Simulation summary

Q: What does MACE-MPA-0 (machine-learned potential) give for orthorhombic Ag5CuSn2 (#25) (ε_[100] = -1.5%, uniaxial)?
A: The volume is 19 Å³/atom.

Task: estimate the DFT (r2SCAN) result for hexagonal K3Ag3Bi2 (#187).
Answer: volume 32 Å³/atom

Task: estimate the rev-vdW-DF2 result for In4C2Sn (R3m).
Answer: volume 22 Å³/atom

Task: estimate the SevenNet-0 (machine-learned potential) result for tetragonal LiAgO (#139) (initial space group I4/mmm).
Answer: volume 14 Å³/atom

Task: estimate the SevenNet-0 (machine-learned potential) result for KLiTa2O6 (C2) (+1% biaxial strain in the (010) plane).
Answer: volume 14 Å³/atom

Task: estimate the PET-MAD-S 1.6+D3(BJ) (machine-learned potential) result for MoSTe (R3m) (-2.4% biaxial strain in the (0001) plane).
Answer: volume 20 Å³/atom

Task: estimate the MACE-MPA-0 (machine-learned potential) result for monoclinic TiGeSiO6 (#3) ((001) in-plane biaxial strain of -1%).
Answer: volume 17 Å³/atom

As measured, unstrained SiC (P3m1) has a volume of 10.34 Å³/atom (diffraction).
Task: estimate the PET-OMAD-S (machine-learned potential) result for 15R-carborundum (ε_[0001] = -0.5%, uniaxial).
Answer: volume 10 Å³/atom

Q: What does DFT-PBE give for cubic Ba2CrReO6 (#225) (remark: doubtful)?
A: The volume is 13 Å³/atom.

Measurements on CsO2 (I4/mmm) find a volume of 24.55 Å³/atom (diffraction).
Task: estimate the PET-OMAD-S (machine-learned potential) result for tetragonal caesium superoxide.
Answer: volume 22 Å³/atom

Task: estimate the DFT-PBE result for CsPbBrCl2 (P4/mmm) (+2.25% uniaxial strain along [001]).
Answer: volume 40 Å³/atom

Q: What does Tersoff (force field) give for monoclinic Ge5Si11 (#6) ((010) in-plane biaxial strain of -2%)?
A: The volume is 20 Å³/atom.

Q: What does DFT (LDA) give for PbGe3 (R3m)?
A: The volume is 26 Å³/atom.

Experiment gives Ca3SiO (Pnma) a volume of 20.98 Å³/atom (diffraction).
Task: estimate the PET-OMAD-S+D3(BJ) (machine-learned potential) result for orthorhombic Ca3SiO (#74).
Answer: volume 19 Å³/atom

Q: What does DFT (LDA) give for monoclinic SnPtTe4 (#10)?
A: The volume is 27 Å³/atom.

Task: estimate the GFN1-xTB (tight binding) result for tetragonal Ga4P2AsSb (#82).
Answer: volume 24 Å³/atom

Task: estimate the MACE-MPA-0 (machine-learned potential) result for orthorhombic La2Ni2Ga3Al (#38).
Answer: volume 20 Å³/atom

Q: What does DFT (LDA) give for Pb2STe (Pm)?
A: The volume is 29 Å³/atom.

Q: What does PET-OMat-S (machine-learned potential) give for InGaAl2N4 (P-42m) (-1% uniaxial strain along [100])?
A: The volume is 12 Å³/atom.

Task: estimate the DFT-PBE result for antiperovskite Fe3RhN ((001) in-plane biaxial strain of +0.5%).
Answer: volume 11 Å³/atom

Task: estimate the DFT-PBEsol result for rhombohedral InAlO3 (#161) ((11-20) in-plane biaxial strain of +1.5%).
Answer: volume 10 Å³/atom

Q: What does DFT (r2SCAN) give for tetragonal Pb2MgH6 (#139)?
A: The volume is 12 Å³/atom.

Task: estimate the DFT-PBE result for monoclinic In8P6AsSb (#8).
Answer: volume 28 Å³/atom

Task: estimate the Tersoff (force field) result for rhombohedral GeSi6 (#160) ((0001) in-plane biaxial strain of +2%).
Answer: volume 21 Å³/atom

Task: estimate the DFT-PBE result for GaSb (P4/mmm).
Answer: volume 25 Å³/atom

Task: estimate the optB88-vdW result for Au2NiAg (F-43m).
Answer: volume 16 Å³/atom

Task: estimate the MACE-MPA-0 (machine-learned potential) result for rhombohedral In2GaAlO6 (#146) ((0001) in-plane biaxial strain of -0.8%).
Answer: volume 11 Å³/atom

Q: What does BLYP give for tetragonal Ni2PCl (#115)?
A: The volume is 17 Å³/atom.

Task: estimate the DFT (LDA) result for monoclinic Ru2IrNi (#10) (P = 5 GPa).
Answer: volume 13 Å³/atom

Task: estimate the PBE+D3(BJ) result for trigonal W2Se3Te (#156).
Answer: volume 21 Å³/atom

As measured, SrFCl (P4/nmm) has a volume of 19.74 Å³/atom (diffraction).
Q: What does PET-OMat-S (machine-learned potential) give for matlockite-type SrFCl?
A: The volume is 20 Å³/atom.

As measured, LiNbO3 (R3c) has a volume of 10.62 Å³/atom (293 K, diffraction).
Task: estimate the PET-OMat-S (machine-learned potential) result for rhombohedral lithium metaniobate (#161).
Answer: volume 11 Å³/atom